Calculated properties

Au3Cd in #139 by HSE06 => theoretical band gap E_g 0.00 eV
CaSb in #194, ε_biax = +1.5% in the (0001) plane by r2SCAN (remark: doubtful: the k-mesh, or the interpolation on it, may be too coarse) => V/N 33.4 Å3/atom
TiNb3CN3 in #160, ε_biax = -4.5% in the (10-10) plane by PBEsol => V/N 9.8 Å3/atom
antiperovskite Sc3InN in #221, at 6 gigapascals by LAK => V/N 17.5 Å3/atom [expt.: Sc3InN (Pm-3m) at ambient pressure: volume 17.60 Å³/atom (diffraction)]
C2N2Se3 in #62, keeping the C2N2S3 lattice by r2SCAN+D3(BJ) => Voigt–Reuss–Hill shear modulus 10.25 GPa, Hill-averaged Young's modulus 27.19 GPa, polycrystalline Poisson's ratio ν (Hill average) 0.326
L12 Fe3Pt, ε_biax = +1% in the (111) plane by PBEsol+DMFT => largest long-lived d-shell local moment in the paramagnetic state 2.239 Bohr magnetons, maximum instantaneous local moment of a d shell 2.625 Bohr magnetons
AuSnBi in #215 by PBEsol (remark: doubtful) => average DOS within approximately ±0.4 eV of the Fermi level 0.495 states/eV per atom
anti-La2O3-type magnesium nitride, ε_biax = -1.5% in the (11-20) plane by optB88-vdW => effective mass of electrons 0.18 mₑ
Ge5Te7 in #12 by r2SCAN-L (remark: doubtful: it includes the strain energy of another functional's geometry) => formation energy from the elements 0.01 eV per atom
Ca2PtRhSi2 in #11, ε_biax = +1.5% in the (001) plane by PET-OMat-S (machine-learned potential) => V/N 20.5 Å3/atom
Pb2MgSn3S6 in #12 by PBEsol => formation energy from the elements -0.62 eV per atom
C6H10F6N2Si in #13, at 4 gigapascals by HSE06+D3 => theoretical smallest valence-to-conduction band gap at the same k-point 5.232 eV, reciprocal of the direction-averaged inverse hole effective mass 3.732 mₑ
Rb4BeAsP in R3m by r2SCANh => theoretical smallest valence-to-conduction band gap at the same k-point 1.752 eV
Pt7Ni in #225 by HSE06 (remark: doubtful) => aggregate compressional wave velocity V_P 4.415 km s⁻¹, transverse elastic wave velocity in the polycrystal 2.040 km s⁻¹, Debye temperature from elastic constants 278.7 K
Co2PtFe8 in #12 by EAM (force field) => minimum optical phonon frequency ω_min at the Γ point (imaginary modes negative) 115.0 cm⁻¹
TlNa2Bi in Pmmn by vdW-DF-cx (remark: doubtful: the k-points may have missed a band edge, or a crossing of bands) => theoretical band gap E_g 0.25 eV
Hf5TaNbC3 in #156 by r2SCAN-L (remark: doubtful: it includes the strain energy of another functional's geometry) => formation energy from the elements -0.48 eV per atom
Pb2CaB2Se6 in C2/m by r2SCAN0 => theoretical smallest valence-to-conduction band gap at the same k-point 2.774 eV
MgTa2S4 in #44, at 4 gigapascals by TPSSh => theoretical smallest valence-to-conduction band gap at the same k-point 0.979 eV
Cs2HfBr5I in I4mm by M11 => photon energy at which the absorption coefficient reaches 10 μm⁻¹ 8.869 eV, spectral reflectance at 589 nm 5.993 %, 589 nm refractive index 1.648, 589 nm extinction coefficient 0.000, 193 nm refractive index 1.786, 193 nm extinction coefficient 0.000
Ca2Al2S5 in #164 by rSCAN (remark: doubtful: it includes the strain energy of another functional's geometry) => formation energy from the elements -1.74 eV per atom
Zr3InN in #221, uniaxially strained by -1% along [001] by PBEsol => uniaxial stress (tension positive) 0.241 GPa
Be3HgTe4 in #215 by SCAN => formation energy from the elements -0.32 eV per atom
NbCrN in P4/nmm, -0.5% uniaxial strain along [110] by MACE-MPA-0 (machine-learned potential) => V/N 11.3 Å3/atom [expt.: unstrained NbCrN (P4/nmm): volume 11.36 Å³/atom (diffraction)]
Sr4Li3AgTe4F4 in #121, -3% uniaxial deformation along [110], cell otherwise fixed by PBEsol => theoretical band gap E_g 2.29 eV
C3H5Br5NNb in #33, keeping the C3H5Cl5NNb lattice by r2SCAN+rVV10 => theoretical band gap E_g 1.88 eV
Sr3Ta2HfO9 in #164 by HSE06 => formation energy from the elements -3.06 eV per atom
C22H18Cl2N2Pd in #2, at 6 gigapascals by SevenNet-l3i5+D3(BJ) (machine-learned potential) => minimum optical phonon frequency ω_min at the Γ point (imaginary modes negative) 82.72 cm⁻¹
Sr2AlNbO6 in Fm-3m, +3% biaxial strain in the (001) plane, other dimensions held by r2SCAN => total energy per atom referenced to zero strain 26.12 meV per atom, mean biaxial stress (tension positive) 10.88 GPa
Y2Pd2O5 in P42/m, on the lattice of Y2Co2O5 by PET-OMat-S (machine-learned potential) => Voigt–Reuss–Hill shear modulus 63.65 GPa, Hill-averaged Young's modulus 172.9 GPa, C11 286.0 GPa, C12 142.6 GPa, C13 149.9 GPa, C33 387.9 GPa
C2N2Te3 in #62 by HSE06+D3(BJ) => theoretical band gap E_g 2.32 eV
CaMnCl5 in #15 by PBEsol => theoretical band gap E_g 0.00 eV